[GGA-PBEsol] PbCdTe2 in R-3m, -1.5% equibiaxial strain in (0001): a-axis length = 4.339 angstrom, c lattice constant = 21.86 angstrom, mass density = 8.036 g/cm³, ⟨dNN⟩ = 3.052 angstrom, shortest center-to-vertex distance in the Cd coordination polyhedron = 3.004 angstrom, maximum first-shell bond length around cadmium = 3.004 angstrom
[r²SCAN] Hf2Ti3NbN6 in C2/m, -1% biaxial strain in the (001) plane: a-axis length = 15.90 angstrom, b-axis lattice constant = 3.069 angstrom, c lattice constant = 5.379 angstrom, mass density = 9.084 g/cm³, ⟨dNN⟩ = 2.158 angstrom, shortest center-to-vertex distance in the Hf coordination polyhedron = 2.152 angstrom
[PBE+D3(BJ)] HfZrSe2Te2 in Pm: a-axis length = 6.360 angstrom, b-axis lattice constant = 3.795 angstrom, c lattice constant = 6.585 angstrom, mass density = 7.133 g/cm³, ⟨dNN⟩ = 2.734 angstrom, lattice angle β of the conventional cell = 90.06 degrees
[GGA-PBEsol] Cd4SSe2Te in Pm, +0.75% biaxial strain in the (010) plane: a-axis length = 7.108 angstrom, b-axis lattice constant = 4.293 angstrom, c lattice constant = 7.550 angstrom, mass density = 5.530 g/cm³, ⟨dNN⟩ = 2.607 angstrom, shortest center-to-vertex distance in the Te coordination polyhedron = 2.771 angstrom
[GGA-PBEsol] Li6CdIn5 in P3m1: a-axis length = 4.736 angstrom, c lattice constant = 11.69 angstrom, mass density = 5.328 g/cm³, ⟨dNN⟩ = 2.857 angstrom
[GGA-PBE] CoFe in P21/m: a-axis length = 2.464 angstrom, b-axis lattice constant = 4.004 angstrom, c lattice constant = 4.697 angstrom, mass density = 8.367 g/cm³, ⟨dNN⟩ = 2.428 angstrom; vs experiment: CoFe (wairauite, Pm-3m): density 8.2 g/cm³
[GGA-PBEsol] PbCdSSe in R3m, at p = 4 GPa: a-axis length = 4.007 angstrom, c lattice constant = 19.54 angstrom, mass density = 7.892 g/cm³, ⟨dNN⟩ = 2.765 angstrom, shortest center-to-vertex distance in the Se coordination polyhedron = 2.786 angstrom, maximum first-shell bond length around selenium = 2.959 angstrom
[LDA] zincblende SiGe, at p = 3 GPa: a-axis length = 5.437 angstrom, mass density = 4.163 g/cm³, ⟨dNN⟩ = 2.354 angstrom, shortest center-to-vertex distance in the Si coordination polyhedron = 2.354 angstrom, maximum first-shell bond length around silicon = 2.354 angstrom, volume change = -3.206 %
[GGA-PBE] BiAlO3 in Pmm2, at p = 3 GPa: a-axis length = 3.009 angstrom, b-axis lattice constant = 3.944 angstrom, c lattice constant = 5.214 angstrom, mass density = 7.621 g/cm³, ⟨dNN⟩ = 2.006 angstrom, shortest center-to-vertex distance in the O coordination polyhedron = 1.896 angstrom; vs experiment: BiAlO3 (perovskite, R3c) at ambient pressure: density 8.201 g/cm³ (from unit-cell volume)
[GGA-PBE] Ni3Ga2Sb2 in C2/m, +3% uniaxial strain parallel to [100]: a-axis length = 12.65 angstrom, b-axis lattice constant = 3.782 angstrom, c lattice constant = 5.678 angstrom, mass density = 7.566 g/cm³, ⟨dNN⟩ = 2.456 angstrom, shortest center-to-vertex distance in the Ga coordination polyhedron = 2.413 angstrom
[GGA-PBEsol] Ce3TaO6Cl3 in P63/m, +1.6% equibiaxial strain in (0001): a-axis length = 9.308 angstrom, c lattice constant = 5.300 angstrom, mass density = 6.712 g/cm³, ⟨dNN⟩ = 2.299 angstrom, shortest center-to-vertex distance in the Ce coordination polyhedron = 2.312 angstrom, maximum first-shell bond length around cerium = 2.615 angstrom; vs experiment: unstrained Ce3TaO6Cl3 (P63/m): a = 9.317, c = 5.356 Å (diffraction)
[r²SCAN] gray tin (tin): a-axis length = 6.565 angstrom, mass density = 5.575 g/cm³, ⟨dNN⟩ = 2.843 angstrom; vs experiment: a = 6.491 Å (α, diamond, 298 K), density 5.75 g/cm³ (grey, diamond, 298 K)
[GGA-PBEsol] CrPtO2 in C2/m, +1% equibiaxial strain in (010): a-axis length = 4.882 angstrom, b-axis lattice constant = 2.877 angstrom, c lattice constant = 6.367 angstrom, mass density = 10.68 g/cm³, ⟨dNN⟩ = 1.973 angstrom, shortest center-to-vertex distance in the O coordination polyhedron = 1.958 angstrom
[r²SCAN] BaSrCd4As4 in P-3m1, at 2 GPa: a-axis length = 4.468 angstrom, c lattice constant = 14.98 angstrom, mass density = 6.246 g/cm³, ⟨dNN⟩ = 2.816 angstrom, shortest center-to-vertex distance in the Ba coordination polyhedron = 3.270 angstrom, maximum first-shell bond length around barium = 3.270 angstrom
[PBE+D3(BJ)] WMo2ReS8 in P3m1: a-axis length = 3.148 angstrom, c lattice constant = 24.01 angstrom, mass density = 6.593 g/cm³, ⟨dNN⟩ = 2.400 angstrom, shortest center-to-vertex distance in the Mo coordination polyhedron = 2.399 angstrom, maximum first-shell bond length around molybdenum = 2.401 angstrom
[GGA-PBEsol] Hf2Ti2C3N in R-3m: a-axis length = 3.148 angstrom, c lattice constant = 30.50 angstrom, mass density = 9.569 g/cm³, ⟨dNN⟩ = 2.205 angstrom, shortest center-to-vertex distance in the Hf coordination polyhedron = 2.211 angstrom, maximum first-shell bond length around hafnium = 2.279 angstrom
[PBE+D3(BJ)] Ga4Te2SeS in P3m1, +2.4% equibiaxial strain in (0001): a-axis length = 3.996 angstrom, c lattice constant = 15.72 angstrom, mass density = 4.929 g/cm³, ⟨dNN⟩ = 2.514 angstrom, shortest center-to-vertex distance in the S coordination polyhedron = 2.466 angstrom, maximum first-shell bond length around sulfur = 2.466 angstrom
[r²SCAN] Ru4Pt2NiAl7 in P4mm, at p = 4 GPa: a-axis length = 3.001 angstrom, c lattice constant = 20.34 angstrom, mass density = 9.444 g/cm³, ⟨dNN⟩ = 2.538 angstrom, shortest center-to-vertex distance in the Al coordination polyhedron = 2.469 angstrom, maximum first-shell bond length around aluminum = 3.160 angstrom
[PBE+U] Ba4Co6WO16 in I-4m2: a-axis length = 9.880 angstrom, c lattice constant = 9.922 angstrom
[GGA-PBE] Ta3TiVC5 in I4mm, +0.75% uniaxial strain parallel to [001]: a-axis length = 3.114 angstrom, c lattice constant = 22.14 angstrom, mass density = 10.86 g/cm³, ⟨dNN⟩ = 2.175 angstrom, shortest center-to-vertex distance in the V coordination polyhedron = 2.170 angstrom, maximum first-shell bond length around vanadium = 2.202 angstrom
[PBE+D3(BJ)] Al2SeS in P-6m2, -2.4% equibiaxial strain in (0001): a-axis length = 3.549 angstrom, c lattice constant = 16.18 angstrom, mass density = 3.105 g/cm³, ⟨dNN⟩ = 2.358 angstrom, shortest center-to-vertex distance in the S coordination polyhedron = 2.311 angstrom, maximum first-shell bond length around sulfur = 2.311 angstrom
[GGA-PBE] Ba2SrTi3O9 in P4mm: a-axis length = 3.966 angstrom, c lattice constant = 12.40 angstrom, mass density = 5.532 g/cm³, ⟨dNN⟩ = 2.078 angstrom
[GGA-PBEsol] TiWTa2 in C2/m, C2/m order with 44% unlike pairs: a-axis length = 5.579 angstrom, b-axis lattice constant = 9.078 angstrom, c lattice constant = 2.796 angstrom, mass density = 14.75 g/cm³, ⟨dNN⟩ = 2.785 angstrom
[PBE+U] EuNd4Co10As10 in I4/mmm: a-axis length = 4.047 angstrom, c lattice constant = 51.68 angstrom
[GGA-PBE] MgHgZnTe3 in P3m1, -4.5% equibiaxial strain in (0001): a-axis length = 4.351 angstrom, c lattice constant = 11.57 angstrom, mass density = 5.893 g/cm³, ⟨dNN⟩ = 2.728 angstrom, shortest center-to-vertex distance in the Mg coordination polyhedron = 2.748 angstrom, maximum first-shell bond length around magnesium = 2.805 angstrom
[GGA-PBEsol] Co2Pt2SiGe in P-6m2: a-axis length = 4.134 angstrom, c lattice constant = 5.269 angstrom, mass density = 12.96 g/cm³, ⟨dNN⟩ = 2.450 angstrom
[PBE+D3(BJ)] B2NP in P-6m2: a-axis length = 2.911 angstrom, c lattice constant = 6.605 angstrom, mass density = 2.281 g/cm³, ⟨dNN⟩ = 1.681 angstrom
[GGA-PBEsol] AgTaP2 in R-3m: a-axis length = 3.138 angstrom, c lattice constant = 23.24 angstrom, mass density = 8.816 g/cm³, ⟨dNN⟩ = 2.585 angstrom, shortest center-to-vertex distance in the P coordination polyhedron = 2.515 angstrom, maximum first-shell bond length around phosphorus = 3.138 angstrom
[GGA-PBE] cubic lead titanate, at p = 2.5 GPa: a-axis length = 3.950 angstrom, mass density = 8.165 g/cm³, ⟨dNN⟩ = 2.139 angstrom, shortest center-to-vertex distance in the Pb coordination polyhedron = 2.793 angstrom, maximum first-shell bond length around lead = 2.793 angstrom, volume change = -1.397 %; vs experiment: PbTiO3 (P4mm) at ambient pressure: density 7.9 g/cm³ (single crystal); PbTiO3 (cubic perovskite, Pm-3m) at ambient pressure: a = 3.96 Å
[GGA-PBE] Cu3Al in P4/mmm: a-axis length = 3.677 angstrom, c lattice constant = 3.738 angstrom, mass density = 7.148 g/cm³, ⟨dNN⟩ = 2.600 angstrom, shortest center-to-vertex distance in the Al coordination polyhedron = 2.600 angstrom, maximum first-shell bond length around aluminum = 2.622 angstrom
[GGA-PBEsol] BaNb3O6 in R3m: a-axis length = 12.15 angstrom, c lattice constant = 2.854 angstrom, mass density = 6.995 g/cm³, ⟨dNN⟩ = 2.118 angstrom, shortest center-to-vertex distance in the Nb coordination polyhedron = 2.062 angstrom, maximum first-shell bond length around niobium = 2.186 angstrom; vs experiment: a = 11.433, c = 3.495 Å (diffraction)
[GGA-PBE] TaVMoSi6 in P2, at p = 1.5 GPa: a-axis length = 4.658 angstrom, b-axis lattice constant = 6.474 angstrom, c lattice constant = 4.668 angstrom, mass density = 6.727 g/cm³, ⟨dNN⟩ = 2.513 angstrom, shortest center-to-vertex distance in the V coordination polyhedron = 2.512 angstrom